{"compound": "A15 V3Pt", "space_group": "#223", "method": "DFT (PBEsol)", "crystallographic density D_x [g cm⁻³]": 10.75, "mean NN distance [angstrom]": 2.447, "lattice constant a [angstrom]": 4.754, "average nearest-neighbor distance at the 12-coordinate Pt site [angstrom]": 2.658, "lab value": "a = 4.808 Å (diffraction)"}
{"compound": "hexagonal CaYGeH", "space_group": "#187", "method": "DFT (PBEsol)", "crystallographic density D_x [g cm⁻³]": 3.895, "mean NN distance [angstrom]": 2.478, "lattice constant a [angstrom]": 4.740, "cell parameter along the c axis [angstrom]": 4.440, "mean distance between the Y site and its first-shell neighbors [angstrom]": 2.220}
{"compound": "β-lithium aluminide", "space_group": "#227", "system": "+1% (001) biaxial strain", "method": "DFT (PBEsol)", "crystallographic density D_x [g cm⁻³]": 1.772, "mean NN distance [angstrom]": 2.744, "shortest Al nearest-neighbour distance [angstrom]": 2.744, "maximum first-shell Al–neighbour separation r_max [angstrom]": 2.744, "strain component in the direction normal to (001) [%]": -1.207, "lab value": "unstrained LiAl (δ, cubic, Fd-3m): density 1.725 g/cm³"}
{"compound": "L12 PtAu3", "space_group": "Pm-3m", "method": "DFT (PBEsol)", "crystallographic density D_x [g cm⁻³]": 19.81, "mean NN distance [angstrom]": 2.856, "lattice constant a [angstrom]": 4.039, "Pt–neighbour distance averaged over the 12 closest atoms [angstrom]": 2.856, "Au–neighbour distance averaged over the 12 closest atoms [angstrom]": 2.856}